* MnFePd6 (space group P4/mmm, no. 123), at the lattice parameters of MnFeNi6: PBE density of states N(E) averaged over approximately EF ± 0.2 eV 0.694 states/eV per atom, spin polarization near EF -5.44 %, maximum local spin moment 3.427 μ_B
* TiTaO4 (space group Cmmm, no. 65), at a pressure of 2.5 GPa: PBEsol density of states N(E) averaged over approximately EF ± 0.2 eV 0.548 states/eV per atom, spin polarization near EF 31.88 %, maximum local spin moment 0.309 μ_B
* C40 vanadium disilicide: LDA density of states N(E) averaged over approximately EF ± 0.2 eV 0.571 states/eV per atom, Hill shear modulus 164.5 GPa, isotropic Young's modulus in the Voigt–Reuss–Hill (VRH) scheme 384.3 GPa, ΔE relative to P6222 0.00 meV atom⁻¹, Poisson's ratio from the Hill-averaged bulk and shear moduli 0.168, polycrystalline P-wave velocity 9.209 km s⁻¹; vs measured: shear modulus 147.9 GPa (single crystal, Hill average of measured single-crystal elastic constants), Young's modulus 331 GPa, Poisson's ratio 0.158 (single crystal, Hill average of measured single-crystal elastic constants), longitudinal speed of sound 8.76 km/s (by ultrasonic measurement)
* TiNb3Li4 (space group Im-3m, no. 229), (111) biaxial strain, ε∥ = -3%, ε⊥ = 0: PBE density of states N(E) averaged over approximately EF ± 0.2 eV 0.501 states/eV per atom
* Pd2PtNiGe2 (space group P-6m2): r²SCAN density of states N(E) averaged over approximately EF ± 0.2 eV 0.461 states/eV per atom
* NbSi3C4 (space group P3m1, no. 156): PBE density of states N(E) averaged over approximately EF ± 0.2 eV 0.409 states/eV per atom
* PtCu5Al2 (space group R-3m), at 6 GPa: PBE density of states N(E) averaged over approximately EF ± 0.2 eV 0.261 states/eV per atom
* LaCd2Ge2 (space group P-3m1, no. 164): PBE density of states N(E) averaged over approximately EF ± 0.2 eV 0.477 states/eV per atom
* vanadium (space group Im-3m, no. 229): LDA density of states N(E) averaged over approximately EF ± 0.2 eV 1.658 states/eV per atom, mean Fermi speed 4.264 10⁵ m/s, Hill shear modulus 24.06 GPa, isotropic Young's modulus in the Voigt–Reuss–Hill (VRH) scheme 69.51 GPa, elastic modulus C11 313.9 GPa, elastic modulus C12 157.7 GPa; vs measured: shear modulus 47 GPa (bcc), Young's modulus 131 GPa (bcc, average), C11 228 GPa (single crystal), C12 119 GPa (single crystal, 300 K)
* IrCu7 (space group P4/mmm, no. 123), -1.5% [110] uniaxial strain: PBEsol density of states N(E) averaged over approximately EF ± 0.2 eV 0.445 states/eV per atom, energy difference ΔE with respect to the unstrained lattice 1.569 meV atom⁻¹, uniaxial stress σ (positive in tension) -2.887 GPa
* Ni2AgCuAl2 (space group Amm2, no. 38), at the lattice parameters of Ni2AgCuIn2: PBE density of states N(E) averaged over approximately EF ± 0.2 eV 0.436 states/eV per atom
* Pb2Ru2O5 (space group P4/mmm, no. 123): PBEsol density of states N(E) averaged over approximately EF ± 0.2 eV 0.687 states/eV per atom
* LaY4P5 (space group R-3m, no. 166): PBE density of states N(E) averaged over approximately EF ± 0.2 eV 0.112 states/eV per atom
* WAl (space group Cmmm, no. 65): LDA density of states N(E) averaged over approximately EF ± 0.2 eV 0.483 states/eV per atom, mean Fermi speed 6.995 10⁵ m/s
* PtNiSi (space group F-43m), +3% biaxial strain in the (110) plane: PBE density of states N(E) averaged over approximately EF ± 0.2 eV 0.453 states/eV per atom, mean Fermi speed 6.173 10⁵ m/s
* Ti4CrAlN2 (space group P-6m2): r²SCAN density of states N(E) averaged over approximately EF ± 0.2 eV 0.538 states/eV per atom, spin polarization near EF 13.69 %, maximum local spin moment 2.901 μ_B
* Ru4Ir (space group Cm): r²SCAN density of states N(E) averaged over approximately EF ± 0.2 eV 0.738 states/eV per atom
* CaCuP (space group P6_3/mmc, no. 194): LDA (remark: doubtful) density of states N(E) averaged over approximately EF ± 0.2 eV 0.104 states/eV per atom
* Te (space group C2/m): revPBE (remark: doubtful) density of states N(E) averaged over approximately EF ± 0.2 eV 0.264 states/eV per atom
* HfCrC (space group P3m1, no. 156): LDA density of states N(E) averaged over approximately EF ± 0.2 eV 1.098 states/eV per atom, mean Fermi speed 1.653 10⁵ m/s, maximum local spin moment 0.000 μ_B
* bcc niobium: PBEsol density of states N(E) averaged over approximately EF ± 0.2 eV 1.488 states/eV per atom, mean Fermi speed 5.719 10⁵ m/s, melting temperature 2627 K; vs measured: melting point 2741 K (bcc, polycrystal, reactor grade, unalloyed)
* ReSSe (space group P-6m2): r²SCAN density of states N(E) averaged over approximately EF ± 0.2 eV 0.830 states/eV per atom
* Ti2HgC2 (space group P4mm, no. 99), +0.75% [110] uniaxial strain: LDA density of states N(E) averaged over approximately EF ± 0.2 eV 0.310 states/eV per atom
* MnFe2PdNi2 (space group Cm, no. 8), -1.2% equibiaxial strain in (001): PBEsol density of states N(E) averaged over approximately EF ± 0.2 eV 0.830 states/eV per atom, spin polarization near EF -13.47 %, maximum local spin moment 3.245 μ_B, energy difference ΔE with respect to the unstrained lattice 3.172 meV atom⁻¹, direction-averaged in-plane stress σip (positive for tension) -3.458 GPa